First-principles data

GeSi (0.6 µm, 1e15 cm⁻³ doping); VASP (mBJ) (remark: an upper limit); log10 of the tunnelling current at breakdown -20 A/cm²
6R-PbI2 [R-3m]; r2SCAN+rVV10; formation energy -0.7 eV per atom; vs measured: PbI2 (CdI2 type, P-3m1): formation enthalpy -41.92 kcal/mol, or -0.6059 eV/atom (298 K)
GaPtY2 [#38]; DFT-r2SCAN; magnetic moment 0.0 μB per atom
Pd2YSi2 [#139]; DFT-r2SCAN; magnetic moment 0.0 μB per atom
C-doped GaAs–5% AlAs (doping level 10^16.8 cm⁻³) annealed at 550 °C after growth at 550 °C in 10^−0.5 bar of hydrogen at anion share 0.65; VASP (PBEsol with hybrid band edges) (remark: in holes, at the solubility limit); log10 of the doping limit per cm³ 8.736
HfO2: polar orthorhombic HfO2 with 2 H added, in charge state +2, structure a3070e; our DFT code (PBEsol); energy from the start -0.34 eV
Tl3SbO4 [P2/c]; r2SCAN+rVV10; density 9.14 g/cm³; energy above competing phases 91 meV/atom; cohesive energy 3.75 eV/atom
TiAg4Te4 [#215]; r2SCAN+rVV10; magnetic moment 0.0 μB per atom
CoUGe3 [#107], H interstitial defect; DFT-r2SCAN; binding energy of one added H atom -0.49 eV; volume that one added H atom takes up 3.3 Å³; change of the cell's net moment with one H atom added 0.08 μB
Pb5Sn4Te10 [P4/m], (100) surface; DFT-r2SCAN; surface energy 0.2 J/m²
magnesium monoiodide [#164], (0001) facet; r2SCAN+rVV10; ionization energy 4.7 eV
Sb impurity in Ag at 310 °C and +0.6 GPa; DFT-PBEsol (remark: positive pressure is hydrostatic tension); solute-vacancy binding energy 0.219 eV; exchange barrier 0.503 eV; solute's relaxation volume 6.74 Å³
AgSbF8 [P-1]; DFT-HSE06; calculated band gap 2.8 eV
Ni2ThSi2 [#139], (001) facet, treated as non-magnetic; DFT-PBE; surface energy 1.8 J/m²
CoAuO2 [R-3m]; DFT-HSE06; calculated band gap 1.4 eV
Gd2CI [#166]; DFT-r2SCAN; largest atomic moment 7.06 μB; magnetisation 1.81 T; size of the spin polarisation at Fermi level 16 %; lead of parallel spins over the best other order 8 meV per magnetic atom
CuBe2AlTe4 [I-4]; HSE06+D3; formation energy -0.4 eV per atom
HfOS [P213], S vacancy; r2SCAN+rVV10, against HSE06's band edges; defect's donor level, below the conduction-band bottom 1.39 eV; defect's acceptor level, above the valence-band top 3.99 eV; defect's deepest level, from the nearer band edge 1.83 eV
Cd3(OH)6·2H2O [#12]; r2SCAN+rVV10; formation energy -1.1 eV per atom
ZnMgSe2 [#33], Li incorporated on the Mg sublattice; r2SCAN+rVV10, against HSE06's band edges; defect's donor level, below the conduction-band bottom 3.12 eV; dopant's acceptor level above the valence-band top 0.62 eV; defect's deepest level, from the nearer band edge 0.62 eV
RhMgTb [#189]; DFT-r2SCAN; density 7.72 g/cm³; energy above competing phases 9 meV/atom; states at Fermi level 0.55 per eV per atom
CuInSe2 containing 10^18 Cd atoms/cm³, grown at 450 °C, anion richness 0.8 (0 = anion-poor, 1 = anion-rich) and copper share 0.5; our DFT code (r2SCAN); log10 of the holes per cm³ 20.86; log10 of the compensating charge per cm³ 17.69; supersaturation -0.395 eV
Eu2NH2 [P-3m1]; DFT-r2SCAN; volume 15 Å³ per atom
chalcopyrite magnesium silicon phosphide; DFT-HSE06; calculated band gap 2.0 eV; vs measured: band gap 2.34 eV (chalcopyrite, UV-vis-NIR transmittance)